Calculations on La2Sc2SnGeO [C2/m, monoclinic] with r²SCAN yield a largest local moment of 0.21 μB, a saturation magnetisation μ_0M_s of 0.13 T, an absolute value of the spin polarization at EF of 36 % and an energy gain of the FM state over the most stable alternative spin configuration of 7 meV per magnetic atom.
Calculations on intermetallic TiNb3Al8 [I4/mmm, tetragonal] with r²SCAN (remark: the magnetic order is undecided) yield a largest local moment of 0.38 μB, a saturation magnetisation μ_0M_s of 0.02 T, an absolute value of the spin polarization at EF of 11 % and an energy gain of the FM state over the most stable alternative spin configuration of 0.0 meV per magnetic atom.
With r²SCAN, we obtain for Sr2IrO5 (strontium iridium oxide) [R3, rhombohedral] (remark: the magnetic order is undecided) a largest local moment of 1.10 μB and a saturation magnetisation μ_0M_s of 0.00 T.
With r²SCAN+U, we obtain for Sr2TiVO6 [I4/mmm] a largest local moment of 0.75 μB, a saturation magnetisation μ_0M_s of 0.00 T and an energy gain of the FM state over the most stable alternative spin configuration of -18 meV per magnetic atom.
With r²SCAN, we obtain for CaReO4 (calcium rhenium oxide) [I4_1/a, tetragonal] a largest local moment of 0.32 μB, a saturation magnetisation μ_0M_s of 0.00 T and an energy gain of the FM state over the most stable alternative spin configuration of -9 meV per magnetic atom.
Calculations on La2CoMnO6 (lanthanum cobalt manganese oxide) [P2_1/c, monoclinic] with HSE06 yield a largest local moment of 2.70 μB, a saturation magnetisation μ_0M_s of 0.59 T and an energy gain of the FM state over the most stable alternative spin configuration of 20 meV per magnetic atom. As measured, La2CoMnO6 (P21/c) has a saturation moment per atom of 0.568 μB (powder, 5 K, vibrating-sample magnetometry at 5 T).
With r²SCAN, we obtain for CaRuO4 (calcium ruthenium oxide) [Pbcn, orthorhombic] a largest local moment of 0.84 μB, a saturation magnetisation μ_0M_s of 0.00 T and an energy gain of the FM state over the most stable alternative spin configuration of -18 meV per magnetic atom.
With r²SCAN+U, we obtain for BaBiMn3AlO7 [P31c, trigonal] a largest local moment of 3.99 μB, a saturation magnetisation μ_0M_s of 0.00 T and an energy gain of the FM state over the most stable alternative spin configuration of -73 meV per magnetic atom.
Calculations on Li2Ni23O24 (lithium nickel oxide) [P2/m, monoclinic] with r²SCAN+U yield a largest local moment of 1.67 μB, a saturation magnetisation μ_0M_s of 0.05 T and an energy gain of the FM state over the most stable alternative spin configuration of -103 meV per magnetic atom.
With r²SCAN, we obtain for intermetallic MnIr2Be [Fm-3m, cubic] a largest local moment of 3.25 μB, a saturation magnetisation μ_0M_s of 0.00 T, an absolute value of the spin polarization at EF of 0.00 % and an energy gain of the FM state over the most stable alternative spin configuration of -98 meV per magnetic atom.
With r²SCAN+U+rVV10, we obtain for CoHPO3·H2O [Pc] a largest local moment of 2.62 μB, a saturation magnetisation μ_0M_s of 0.00 T and an energy gain of the FM state over the most stable alternative spin configuration of -3 meV per magnetic atom.
With r²SCAN, we obtain for ScCo4Si2 [P42/mnm] a largest local moment of 1.52 μB, a saturation magnetisation μ_0M_s of 0.74 T, an absolute value of the spin polarization at EF of 28 % and an energy gain of the FM state over the most stable alternative spin configuration of 5 meV per magnetic atom.
Calculations on Zr2MoSi4As2 [I4/mmm, tetragonal] with r²SCAN yield a largest local moment of 0.69 μB, a saturation magnetisation μ_0M_s of 0.00 T, an absolute value of the spin polarization at EF of 0.00 % and an energy gain of the FM state over the most stable alternative spin configuration of -24 meV per magnetic atom.
With r²SCAN+U+rVV10, we obtain for Ti2VO6 (titanium vanadium oxide) [P4_2/mnm, tetragonal] a largest local moment of 0.80 μB, a saturation magnetisation μ_0M_s of 0.00 T and an energy gain of the FM state over the most stable alternative spin configuration of -2 meV per magnetic atom.
With r²SCAN+U, we obtain for Mg5Ni2O8 (magnesium nickel oxide) [Immm, orthorhombic] a largest local moment of 1.70 μB, a saturation magnetisation μ_0M_s of 0.00 T and an energy gain of the FM state over the most stable alternative spin configuration of -4 meV per magnetic atom.
Calculations on Na3Ru4O12 (sodium ruthenium oxide) [P1, triclinic] with r²SCAN yield a largest local moment of 1.26 μB and a saturation magnetisation μ_0M_s of 0.00 T.
Calculations on Ni5Pt3O12 (nickel platinum oxide) [R3c, rhombohedral] with r²SCAN (remark: the magnetic order is undecided) yield a largest local moment of 1.51 μB, a saturation magnetisation μ_0M_s of 0.46 T, an absolute value of the spin polarization at EF of 100 % and an energy gain of the FM state over the most stable alternative spin configuration of 2 meV per magnetic atom.
Calculations on BaScSi (barium scandium silicide) [P4/nmm, tetragonal] with r²SCAN+rVV10 yield a largest local moment of 0.30 μB, a saturation magnetisation μ_0M_s of 0.10 T, an absolute value of the spin polarization at EF of 14 % and an energy gain of the FM state over the most stable alternative spin configuration of 15 meV per magnetic atom.
Calculations on ScTi2O5 (scandium titanium oxide) [Cmcm, orthorhombic] with r²SCAN yield a largest local moment of 0.31 μB, a saturation magnetisation μ_0M_s of 0.00 T and an energy gain of the FM state over the most stable alternative spin configuration of -4 meV per magnetic atom.
With r²SCAN+U+rVV10, we obtain for CoSc2O4 (cobalt scandium oxide) [Fd-3m, cubic] a largest local moment of 2.56 μB, a saturation magnetisation μ_0M_s of 0.00 T and an energy gain of the FM state over the most stable alternative spin configuration of -3 meV per magnetic atom.
Calculations on NiAs2O6 [P-31m, trigonal] with HSE06 yield a largest local moment of 1.77 μB, a saturation magnetisation μ_0M_s of 0.00 T and an energy gain of the FM state over the most stable alternative spin configuration of -6 meV per magnetic atom. As measured, it has an ordered moment of 2.11 μB (for Ni, neutron powder diffraction).
Calculations on intermetallic Sc5AgIn2 [Cmmm, orthorhombic] with r²SCAN yield a largest local moment of 0.54 μB, a saturation magnetisation μ_0M_s of 0.00 T, an absolute value of the spin polarization at EF of 0.00 % and an energy gain of the FM state over the most stable alternative spin configuration of -16 meV per magnetic atom.
Calculations on Sr2Ag(BO3)2 [C2/m, monoclinic] with r²SCAN yield a largest local moment of 0.32 μB, a saturation magnetisation μ_0M_s of 0.00 T and an energy gain of the FM state over the most stable alternative spin configuration of -31 meV per magnetic atom.
Calculations on Li4Fe3CrO8 [C222] with r²SCAN+U (remark: the magnetic order is undecided) yield a largest local moment of 3.99 μB, a saturation magnetisation μ_0M_s of 0.16 T and an energy gain of the FM state over the most stable alternative spin configuration of -96 meV per magnetic atom.
With r²SCAN, we obtain for intermetallic Co5Ga [C2/m, monoclinic] a largest local moment of 1.86 μB, a saturation magnetisation μ_0M_s of 1.46 T, an absolute value of the spin polarization at EF of 58 % and an energy gain of the FM state over the most stable alternative spin configuration of 61 meV per magnetic atom.
Calculations on Cs5Ge3 (cesium germanide) [Amm2, orthorhombic] with r²SCAN yield a largest local moment of 0.07 μB, a saturation magnetisation μ_0M_s of 0.00 T and an absolute value of the spin polarization at EF of 0.00 %.
With r²SCAN, we obtain for V13S24 (vanadium sulfide) [P-31m, trigonal] (remark: the magnetic order is undecided) a largest local moment of 1.79 μB, a saturation magnetisation μ_0M_s of 0.30 T, an absolute value of the spin polarization at EF of 100 % and an energy gain of the FM state over the most stable alternative spin configuration of 4 meV per magnetic atom.
With r²SCAN, we obtain for intermetallic CoNi2 [Immm, orthorhombic] a largest local moment of 2.03 μB, a saturation magnetisation μ_0M_s of 1.20 T, an absolute value of the spin polarization at EF of 64 % and an energy gain of the FM state over the most stable alternative spin configuration of 91 meV per magnetic atom.
With r²SCAN, we obtain for intermetallic Co2VAl [Fm-3m, cubic] a largest local moment of 1.12 μB, a saturation magnetisation μ_0M_s of 0.50 T, an absolute value of the spin polarization at EF of 100 % and an energy gain of the FM state over the most stable alternative spin configuration of 99 meV per magnetic atom. When it is measured, the ordered moment is 0.92 μB (for Co) and the saturation moment per atom is 0.46 μB (L2_1).
Calculations on Cu2Ni2Te5Se [Pmmn] with r²SCAN yield a largest local moment of 0.75 μB, a saturation magnetisation μ_0M_s of 0.00 T, an absolute value of the spin polarization at EF of 0.00 % and an energy gain of the FM state over the most stable alternative spin configuration of -18 meV per magnetic atom.
Calculations on Pd2FeGa [I4/mmm] with r²SCAN yield a largest local moment of 3.27 μB, a saturation magnetisation μ_0M_s of 0.00 T, an absolute value of the spin polarization at EF of 0.00 % and an energy gain of the FM state over the most stable alternative spin configuration of -4 meV per magnetic atom.
With r²SCAN, we obtain for Mn2Rh3Sb (manganese rhodium antimonide) [P-3m1, trigonal] a largest local moment of 4.05 μB, a saturation magnetisation μ_0M_s of 1.30 T, an absolute value of the spin polarization at EF of 92 % and an energy gain of the FM state over the most stable alternative spin configuration of 69 meV per magnetic atom.